Within PET-MAD-S 1.6 (machine-learned potential), CsNbCl6 in R-3m is found to have a volume of 32 Å^3/atom.

tetragonal Ag₃Au₂Ir in P4/mmm was studied in BEEF-vdW, where its volume equals 18 Å^3/atom.

Within HISS, monoclinic MnRu₂Sc₂Sn in C2/m is found to have a theoretical band-gap energy of 0.0 eV.

triclinic Ge₃N₄O₂Si in P1 was studied in SevenNet-0 (machine-learned potential), where its heat of formation equals -0.9 eV per atom.

YBO2Se in Cmc21 was studied in SevenNet-l3i5 (machine-learned potential), where its GH equals 18.98 GPa, its Young's modulus E in the Hill approximation equals 50.31 GPa, its isotropic Poisson ratio (VRH) equals 0.325, its longitudinal acoustic velocity (polycrystalline average) equals 4.587 km s⁻¹, its aggregate shear-wave velocity VS equals 2.335 km s⁻¹ and its Debye temperature from elastic wave velocities equals 286.5 K.

rhombohedral GeMgTe₂ in R3̄m was studied in DFT (PBEsol), where its theoretical band-gap energy equals 0.3 eV.

hexagonal Si₅Sr₃ in P6̄2m was studied in PET-OMAD-S (machine-learned potential), where its bulk elastic modulus equals 46 GPa.

In2Al5Sb4As3 in R3m (at 3 GPa) was studied in optB88-vdW, where its volume equals 28 Å^3/atom.

rhombohedral Bi₂CrInO₆ in R3 was studied in SevenNet-l3i5 (machine-learned potential) (remark: without LO-TO splitting), where its highest Γ-point phonon frequency equals 599 cm-1.

orthorhombic CaO₂ in Immm (at 10 gigapascals) was studied in HSE06+BSE, where its electron–hole binding energy of the lowest direct excitonic state equals 1.933 eV and its RI at 589 nm (incl. excitons) equals 1.819. In experiments on CaO2 (tetragonal, I4/mmm) at ambient pressure, the refractive index is 1.895 (at 589 nm).

Sn4SiGe5 in Imm2 was studied in DFT-LDA (remark: doubtful: it includes the strain energy of another functional's geometry), where its energy of mixing ΔE_mix (reference states: Sn₂Si₃ and Sn₂Ge₃, both in space group Imm2) equals -0.859 meV/atom.

NaRhSe2 in R3m was studied in HSEsol, where its theoretical band-gap energy equals 1.5 eV.

Within PET-MAD-S 1.6 (machine-learned potential), TaNbMo6 in P4/mmm (+2% biaxial strain in the (100) plane, other dimensions held) (remark: without LO-TO splitting) is found to have a highest Γ-point phonon frequency of 216 cm-1.

Within GFN1-xTB (tight binding), hexagonal STi₂ in P6₃/mmc is found to have a volume of 17 Å^3/atom. Experiment gives STi2 (Pnnm) a volume of 14.72 Å³/atom (diffraction).

Within vdW-DF, tetragonal CuGa₂LiSe₄ in I4̄ is found to have a bulk elastic modulus of 38 GPa.

Within r2SCAN meta-GGA, monoclinic AsCd₃HgP₃Sb₄ in Cm is found to have a theoretical density of 6.823 g/cm^3, an average nearest-neighbour interatomic distance of 2.739 Å, an a-axis lattice constant of 12.36 Å, a b of 7.627 Å, a length of lattice vector c of 7.231 Å and a lattice angle β of the conventional cell of 121.6 °.